compound & symmetry & system & theory & volume per atom [A^3/atom] & measured \\
\hline
NaAuSe & P4/nmm & - & PET-MAD-S 1.6+D3(BJ) (machine-learned potential) & 23.0 & - \\
cubic perovskite BaO$_{3}$Zr & - & under 4 GPa pressure & DFT-r2SCAN & 14.5 & BaO3Zr (Pm-3m) at ambient pressure: volume = 14.73 Å³/atom (diffraction) \\